Simulation summary

- WMoS$_{2}$Se$_{2}$ (P3m1, no. 156): DFT (LDA) theoretical largest spacing between adjacent energy levels near the Fermi level 0.675 eV, theoretical electronic gap between occupied and empty levels 0.675 eV [experiment: WMoS2Se2 (alloy, P63/mmc): optical gap 1.74 eV (nanostructure, UV-Vis absorbance)]
- Ba$_{2}$SnTiO$_{6}$ (Fm$\bar{3}$m, no. 225), neutral barium vacancy, 30-atom cell: PBE+U (remark: doubtful: the moment doesn't fit the electron count, so bands are partly filled on this k-mesh) theoretical largest spacing between adjacent energy levels near the Fermi level 2.701 eV, theoretical electronic gap between occupied and empty levels 0.000 eV
- ZB InP, substitutional gallium on the indium site, 1 in 16: HSE06@PBE theoretical largest spacing between adjacent energy levels near the Fermi level 1.117 eV, theoretical electronic gap between occupied and empty levels 1.117 eV [experiment: undoped InP (cubic (-43m), F-43m): band gap 1.35 eV]
- zincblende AlAs (F$\bar{4}$3m, no. 216), neutral aluminum vacancy, 32-atom cell: MS2 theoretical largest spacing between adjacent energy levels near the Fermi level 1.076 eV, theoretical electronic gap between occupied and empty levels 0.171 eV [experiment: undoped AlAs (cubic, F-43m): band gap 2.16 eV (indirect)]
- SnSSe (P$\bar{3}$m1, no. 164), neutral selenium antisite on the sulfur site, 24-atom cell: DFT-HSE06 theoretical largest spacing between adjacent energy levels near the Fermi level 1.418 eV, theoretical electronic gap between occupied and empty levels 1.418 eV [experiment: SnSSe (alloy, P-3m1): band gap 1.59 eV (nanostructure, diffuse reflectance)]
- ordered Ge$_{0.25}$Si$_{0.75}$ (P$\bar{4}$m2, no. 115), neutral oxygen at an interstitial site, 32-atom cell: revPBE theoretical largest spacing between adjacent energy levels near the Fermi level 0.637 eV, theoretical electronic gap between occupied and empty levels 0.637 eV
- Cd6SSe5 (P3m1), As substituting for Se (site 3 of 5), 1 in 15: DFT-PBEsol theoretical largest spacing between adjacent energy levels near the Fermi level 0.364 eV, theoretical electronic gap between occupied and empty levels 0.000 eV
- ZrSnSSe$_{3}$ (P3m1, no. 156), under -1% of biaxial strain in the (0001) plane: MS2 theoretical largest spacing between adjacent energy levels near the Fermi level 0.558 eV, theoretical electronic gap between occupied and empty levels 0.558 eV
- BaPbZr$_{2}$O$_{6}$ (Pmm2, no. 25), substitutional fluorine on the oxygen site (4-fold site), 8.33% F: PW91 theoretical largest spacing between adjacent energy levels near the Fermi level 3.305 eV, theoretical electronic gap between occupied and empty levels 0.000 eV
- ordered Si$_{0.5}$Ge$_{0.5}$ (P3m1, no. 156): DFT (LDA) theoretical largest spacing between adjacent energy levels near the Fermi level 0.381 eV, theoretical electronic gap between occupied and empty levels 0.381 eV [experiment: Si0.5Ge0.5 (alloy, amorphous): optical gap 1.45 eV (film, hydrogenated a-Si,Ge:H, about 50 at.% Ge, glow discharge, Tauc plot)]
- ordered Hf$_{0.5}$Zr$_{0.5}$Cl$_{4}$ (P1, no. 1): HSE06@PBE theoretical largest spacing between adjacent energy levels near the Fermi level 5.233 eV, theoretical electronic gap between occupied and empty levels 5.233 eV
- Hf$_{3}$Ti$_{3}$N$_{4}$O$_{6}$ (Amm2, no. 38), neutral hafnium antisite on the titanium site (next to 2 N and 4 O), 48-atom cell: DFT (LDA) theoretical largest spacing between adjacent energy levels near the Fermi level 1.955 eV, theoretical electronic gap between occupied and empty levels 1.955 eV
- GaAlO$_{3}$ (R32, no. 155), substitutional germanium on the aluminum site, 1 in 8: DFT-r2SCAN theoretical largest spacing between adjacent energy levels near the Fermi level 3.852 eV, theoretical electronic gap between occupied and empty levels 0.000 eV [experiment: GaAlO3 (alloy, R-3c): band gap 6.45 eV (film, XPS energy-loss onset)]
- TlBiS$_{2}$ (R$\bar{3}$m, no. 166), neutral sulfur vacancy, 28-atom cell: PBE0@PBE theoretical largest spacing between adjacent energy levels near the Fermi level 1.645 eV, theoretical electronic gap between occupied and empty levels 1.645 eV [experiment: undoped TlBiS2 (R-3m): band gap 0.4 eV]
- LiNbO3-type LiTaO$_{3}$: WC theoretical largest spacing between adjacent energy levels near the Fermi level 3.655 eV, theoretical electronic gap between occupied and empty levels 3.655 eV [experiment: band gap 4.7 eV]
- OsSi (R3), neutral Si-on-Os antisite (13-fold site), under +1% of biaxial strain in the (111) plane, 32-atom cell: DFT-PBE (remark: doubtful: the moment doesn't fit the electron count, so bands are partly filled on this k-mesh) theoretical largest spacing between adjacent energy levels near the Fermi level 0.242 eV, theoretical electronic gap between occupied and empty levels 0.000 eV [experiment: undoped OsSi (P213): band gap 0.34 eV (direct)]
- Cd2SSe (P3m1), neutral Se-on-S antisite (site 2 of 2), 32-atom cell: DFT-PBEsol theoretical largest spacing between adjacent energy levels near the Fermi level 0.635 eV, theoretical electronic gap between occupied and empty levels 0.635 eV
- Sc$_{2}$Ti$_{2}$O$_{7}$ (C2/m, no. 12), substitutional magnesium on the scandium site, 16.7% Mg: r²SCAN0 theoretical largest spacing between adjacent energy levels near the Fermi level 4.853 eV, theoretical electronic gap between occupied and empty levels 0.000 eV, net spin magnetic moment per cell 1 Bohr magnetons, largest local magnetic moment (spin contribution) 0.190 Bohr magnetons
- Hf2GeSiO8 (I-4), Ta substituting for Hf (site 2 of 2), 1 in 4: HSE06@PBE theoretical largest spacing between adjacent energy levels near the Fermi level 3.847 eV, theoretical electronic gap between occupied and empty levels 2.070 eV, net spin magnetic moment per cell 1 Bohr magnetons, largest local magnetic moment (spin contribution) 0.711 Bohr magnetons
- InGa3Al2N6 (P-4m2), Hg substituting for In, 1 in 4: DFT-HSE06 (remark: doubtful) theoretical largest spacing between adjacent energy levels near the Fermi level 1.072 eV, net spin magnetic moment per cell 1 Bohr magnetons
- In$_{2}$GaP$_{3}$ (I$\bar{4}$m2, no. 119), under -1% of biaxial strain in the (001) plane (on the ordered crystal's own axes): PBE0@PBE theoretical largest spacing between adjacent energy levels near the Fermi level 2.246 eV, theoretical electronic gap between occupied and empty levels 2.246 eV
- MgCdZnO$_{3}$ (Cm, no. 8): DFT-r2SCAN theoretical largest spacing between adjacent energy levels near the Fermi level 1.252 eV, theoretical electronic gap between occupied and empty levels 1.252 eV
- BN, 2D sheet: DFT-r2SCAN theoretical largest spacing between adjacent energy levels near the Fermi level 5.236 eV, theoretical electronic gap between occupied and empty levels 5.236 eV
- In2SeS, Br substituting for Se in a sheet, 1 in 9: DFT-r2SCAN theoretical largest spacing between adjacent energy levels near the Fermi level 1.883 eV, theoretical electronic gap between occupied and empty levels 0.000 eV